ZnPt2O5 in Pmn21; HSE; volume 10.8 Å³ per atom
Mg2Cu3Zn in P4332; r²SCAN; resistivity at 300 K of a square wire 8 nm wide in r2SCAN, with any correction for spin-orbit coupling 18.2 μΩ cm; Drude lifetime of the electrons at 300 K in r2SCAN, with any correction for spin-orbit coupling 15.8 fs; phonon-limited resistivity at 77 K by Ziman's formula in r2SCAN, with any correction for spin-orbit coupling 0.89 μΩ cm; plasma energy in r2SCAN, with any correction for spin-orbit coupling 7.09 eV; rise of the phonon-limited resistivity with temperature at 300 K in r2SCAN, with any correction for spin-orbit coupling 0.367 % per K; ratio of the highest to the lowest resistivity by direction in r2SCAN, with any correction for spin-orbit coupling 1.00
Zn3BeSe4 in P-4m2, temperature: 300; Boltzmann equation in r2SCAN; mean lattice thermal conductivity in r2SCAN at 300 K 11.9 W/(m K); lattice thermal conductivity in its worst direction at 300 K by the Boltzmann equation in r2SCAN 8.58 W/(m K); ratio of the best direction's lattice thermal conductivity to the worst's at 300 K by the Boltzmann equation in r2SCAN 1.58; mean width of the phonons, as a share of their frequency, at 300 K by the Boltzmann equation in r2SCAN 0.98 %; share of the lattice thermal conductivity that is tunnelling between modes at 300 K by the Boltzmann equation in r2SCAN 2.20 %
ZnFeGaO4 in Imma; r2SCAN+U; bulk modulus 190 GPa
BaMn2Ge2 in I4/mmm, double counting: fixed, bands: r2scan, kelvin: 600, wavelength: 5000; r2SCAN+DMFT at 600 K with a fixed double counting; paramagnet's gap in DMFT's optics 0.0 eV; reflectance at 5000 nm by DMFT 72 %; absorption coefficient at 5000 nm by DMFT 15.2 per μm; weight of the conductivity under 0.5 eV by DMFT, as a share of the bands' 67 %; solar absorptance of a flat surface by DMFT 51 %; daylight transmittance of a metal's 10 nm film by DMFT 33 %
NaDyF4 in P3; r²SCAN; density 6.07 g/cm³; energy above competing phases -38 meV/atom
Ca3LaRh4 in R-3m; MS2; volume 20.1 Å³ per atom
Mg2MnNb2O8(010) surface in C2/c; r2SCAN+U; surface energy 1.07 J/m²
HfZr2Ta2O11 in Pnna; r²SCAN; magnetic moment 0.00 μB per atom
Cu3VO4 in I-42m; r2SCAN+U; density 5.52 g/cm³; energy above competing phases 63 meV/atom
PdSiSe in Pca21; r2SCAN+rVV10; formation energy -0.48 eV per atom
Mg2RhIrIn2 in P4_2/nnm; LDA; volume 19.5 Å³ per atom
Au3TaTe4 in P-43m, temperature: 300; Boltzmann equation in r2SCAN+rVV10; mean lattice thermal conductivity at 300 K by the Boltzmann equation in r2SCAN 1.82 W/(m K); lattice thermal conductivity in its worst direction at 300 K by the Boltzmann equation in r2SCAN 1.82 W/(m K); ratio of the best direction's lattice thermal conductivity to the worst's at 300 K by the Boltzmann equation in r2SCAN 1.00; mean width of the phonons, as a share of their frequency, at 300 K by the Boltzmann equation in r2SCAN 3.01 %; share of the lattice thermal conductivity that is tunnelling between modes at 300 K by the Boltzmann equation in r2SCAN 2.67 %
Sr3CaO4 in Pm-3m; r²SCAN; static dielectric constant 39.1
rhombohedral perovskite RbGeI3; r2SCAN+rVV10; volume 41.2 Å³ per atom; vs measured: RbGeI3 (Pm-3m): volume 43.07 Å³/atom (diffraction)
Sr3Cu2O5 in Immm; r2SCAN+U; computed band gap 1.42 eV
Co5Pt4 in Fm-3m; r²SCAN; density 15.09 g/cm³; energy above competing phases 99 meV/atom; cohesive energy 5.19 eV/atom; states at Fermi level 0.75 per eV per atom
V2O3F2 in C2/m, temperature: 300; r2SCAN+U+rVV10; share of the heat-carrying phonons' scattering that is by four-phonon collisions at 300 K by the Boltzmann equation in r2SCAN+U 25.7 %; free path beyond which half of the heat is carried at 300 K by the Boltzmann equation in r2SCAN+U 20.9 nm
Li5Ni4GaTi2O12 in C2; r²SCAN; largest atomic moment 1.60 μB; magnetisation 0.00 T; lead of parallel spins over the best other order -67 meV per magnetic atom
Na3NbO4 in I-43m; HSE; computed band gap 5.75 eV
Sr6Mg23Pb in Fm-3m; a learned potential, quasi-harmonic to first order, on a structure that the potential relaxed and DFT didn't; mean linear thermal expansion at 300 K by a learned potential 20.9 10⁻⁶/K; mean Grüneisen parameter at 300 K by a learned potential 1.27; thermal pressure coefficient at 300 K by a learned potential 1.79 MPa/K; thermal expansion along a at 300 K by a learned potential 20.9 10⁻⁶/K; thermal expansion along b at 300 K by a learned potential 20.9 10⁻⁶/K; thermal expansion along c at 300 K by a learned potential 20.9 10⁻⁶/K
Hg2MoO4 in Pc, (10-2) surface; r²SCAN; surface energy 0.30 J/m²
sulvanite-type Cu3VTe4, temperature: 900, bands: hse06, carriers: electrons, doping: 19; strained cells' stresses (r2SCAN); longitudinal modulus, as AMSET was given it 61 GPa
Tl4Ca3O9 in C2/m; r2SCAN+rVV10; volume 13.8 Å³ per atom
Zn2Be3Si5N10 in Pna2_1; MPB, on r2SCAN with the gap of HSE06; shortest wavelength at which a waveguide's dispersion is anomalous 495 nm
CsBaSb in P4/nmm, temperature: 300; Boltzmann equation in PET-MAD, on a structure that the potential relaxed and DFT didn't; mean width of the phonons, as a share of their frequency, at 300 K by the Boltzmann equation in a learned potential 12.90 %
CsTaN2 in I-42d; r²SCAN; computed band gap 2.58 eV; vs measured: CsTaN2 (Fd-3m): band gap 2.2 eV (powder, diffuse reflectance)
antifluorite Na2O, temperature: 300; Boltzmann equation in r2SCAN; mean lattice thermal conductivity in r2SCAN at 300 K 9.94 W/(m K); lattice thermal conductivity in its worst direction at 300 K by the Boltzmann equation in r2SCAN 9.94 W/(m K); ratio of the best direction's lattice thermal conductivity to the worst's at 300 K by the Boltzmann equation in r2SCAN 1.00; mean width of the phonons, as a share of their frequency, at 300 K by the Boltzmann equation in r2SCAN 4.60 %; share of the lattice thermal conductivity that is tunnelling between modes at 300 K by the Boltzmann equation in r2SCAN 3.00 %
MnTiO4 in Cmmm, double counting: following, bands: pbesol, kelvin: 600, wavelength: 633; PBEsol+DMFT at 600 K with no U on the anions, paramagnetic, at long wavelengths; long-wave refractive index by DMFT 2.92
realgar (As4S4) in P2_1/c; r2SCAN+rVV10; formation energy -0.14 eV per atom; vs measured: formation enthalpy -34.5 kJ/mol for AsS (realgar (α), 298 K)
Zn2Sn2As3P in C2; Boltzmann equation in r2SCAN+rVV10; share of the lattice thermal conductivity that is tunnelling between modes at 300 K by the Boltzmann equation in r2SCAN 0.54 %; ratio of the best direction's lattice thermal conductivity to the worst's at 300 K by the Boltzmann equation in r2SCAN 1.11; lattice thermal conductivity in its worst direction at 300 K by the Boltzmann equation in r2SCAN 17.53 W/(m K); mean width of the phonons, as a share of their frequency, at 300 K by the Boltzmann equation in r2SCAN 1.05 %; mean lattice thermal conductivity in r2SCAN with dispersion forces at 300 K 18.6 W/(m K); vs measured: ZnSnP0.5As1.5 (alloy, I-42d): thermal conductivity 2.8 W/(m K) (300 K, flash thermal diffusivity)
NaTaMoO6 in P1; a switching path (energies and Berry phases in r2SCAN+U); ideal switching field 5.1 MV/cm